{"compound": "NaGaOS", "space_group": "P3m1", "method": "GGA-PBE", "remark": "doubtful", "mean Fermi speed [10⁵ m/s]": 2.948}
{"compound": "Hg2SSe", "space_group": "Amm2", "system": "on the lattice of Pb2SSe", "method": "rev-vdW-DF2", "mean Fermi speed [10⁵ m/s]": 2.808}
{"compound": "L12 Au3Li", "method": "r²SCAN", "mean Fermi speed [10⁵ m/s]": 8.911, "polycrystalline shear modulus in the Voigt-Reuss-Hill approximation [GPa]": 27.04, "E_VRH [GPa]": 75.24, "elastic stiffness c11 [GPa]": 139.7, "elastic stiffness c12 [GPa]": 103.2, "elastic stiffness c44 [GPa]": 35.17}
{"compound": "NiCu", "space_group": "P63/mmc", "method": "GGA-PBE", "mean Fermi speed [10⁵ m/s]": 3.411}
{"compound": "TiN", "space_group": "P63/mmc, no. 194", "method": "revTPSS", "remark": "doubtful", "mean Fermi speed [10⁵ m/s]": 3.787}
{"compound": "CsCl-type LiAu", "space_group": "Pm-3m", "method": "PW91", "remark": "doubtful", "mean Fermi speed [10⁵ m/s]": 9.327}
{"compound": "PbSiCSn", "space_group": "Pmm2, no. 25", "system": "at the lattice parameters of GeSiCSn", "method": "GGA-PBE", "remark": "doubtful", "mean Fermi speed [10⁵ m/s]": 8.261}
{"compound": "Mn2SSe", "space_group": "P-6m2, no. 187", "system": "uniaxial strain ∥ [1-100]: -1%", "method": "GGA-PBEsol", "mean Fermi speed [10⁵ m/s]": 3.019, "largest on-site spin moment [μ_B]": 3.590, "strain energy [meV per atom]": 0.457, "applied uniaxial stress (σ > 0 for tension) [GPa]": -0.738}
{"compound": "CuGaAsCl", "space_group": "R3m, no. 160", "method": "r2SCAN+D3(BJ)", "mean Fermi speed [10⁵ m/s]": 3.913}
{"compound": "CuIn", "space_group": "Pm-3m", "method": "GGA-PBEsol", "remark": "doubtful", "mean Fermi speed [10⁵ m/s]": 11.60}
{"compound": "InAg3", "space_group": "Fm-3m, no. 225", "system": "at the lattice parameters of InSn3", "method": "GGA-PBEsol", "remark": "doubtful", "mean Fermi speed [10⁵ m/s]": 10.09}
{"compound": "delafossite PdCoO2", "system": "uniaxial strain ∥ [1-100]: -3%", "method": "GGA-PBE", "mean Fermi speed [10⁵ m/s]": 4.454, "strain energy [meV per atom]": 7.473, "applied uniaxial stress (σ > 0 for tension) [GPa]": -7.574}
{"compound": "Ni2SnBi", "space_group": "P-6m2, no. 187", "system": "at the lattice parameters of Cu2SnBi", "method": "GGA-PBE", "remark": "doubtful", "mean Fermi speed [10⁵ m/s]": 5.940}
{"compound": "GePb3", "space_group": "P-4m2", "system": "at 1 GPa", "method": "GGA-PBE", "remark": "doubtful", "mean Fermi speed [10⁵ m/s]": 5.686}
{"compound": "InAu3", "space_group": "Fm-3m, no. 225", "method": "DFT-LDA", "remark": "doubtful", "mean Fermi speed [10⁵ m/s]": 13.41}
{"compound": "MnPt3", "space_group": "Pm-3m, no. 221", "system": "at the lattice parameters of MnCo3", "method": "DFT-LDA", "remark": "doubtful", "mean Fermi speed [10⁵ m/s]": 4.327}
{"compound": "B1 CdSe", "method": "GGA-PBE", "mean Fermi speed [10⁵ m/s]": 4.329}
{"compound": "hcp Re", "space_group": "P63/mmc", "system": "-0.8% uniaxial strain along [1-100]", "method": "DFT-LDA", "remark": "doubtful", "mean Fermi speed [10⁵ m/s]": 5.132}
{"compound": "Hg", "space_group": "P6/mmm", "system": "+1.6% uniaxial strain along [0001]", "method": "PBE+D3", "mean Fermi speed [10⁵ m/s]": 9.884}
{"compound": "CaGa", "space_group": "Cmcm", "system": "on the lattice of CaSi", "method": "GGA-PBE", "remark": "doubtful", "mean Fermi speed [10⁵ m/s]": 3.938}
{"compound": "Co2FeAl", "space_group": "Fm-3m", "method": "PW91", "mean Fermi speed [10⁵ m/s]": 6.462, "largest on-site spin moment [μ_B]": 2.759, "measured": "CoFe0.5Al0.5 (Pm-3m): ordered moment 2.68 μB (film, 10 nm, for Fe, 300 K, XMCD sum rules)"}
{"compound": "Fe2CoNi", "space_group": "P4/mmm, no. 123", "method": "DFT-LDA", "remark": "doubtful", "mean Fermi speed [10⁵ m/s]": 2.276}
{"compound": "CsCl-type AuZn", "method": "r²SCAN", "remark": "doubtful", "mean Fermi speed [10⁵ m/s]": 15.50}
{"compound": "NiAs-type MnTe", "system": "(0001)-plane biaxial strain: -2%", "method": "DFT-LDA", "mean Fermi speed [10⁵ m/s]": 3.533, "largest on-site spin moment [μ_B]": 4.108, "strain energy [meV per atom]": 4.851, "mean biaxial stress (tension positive) [GPa]": -1.869, "measured": "unstrained MnTe (NiAs type, P63/mmc): ordered moment 5 μB (for Mn)"}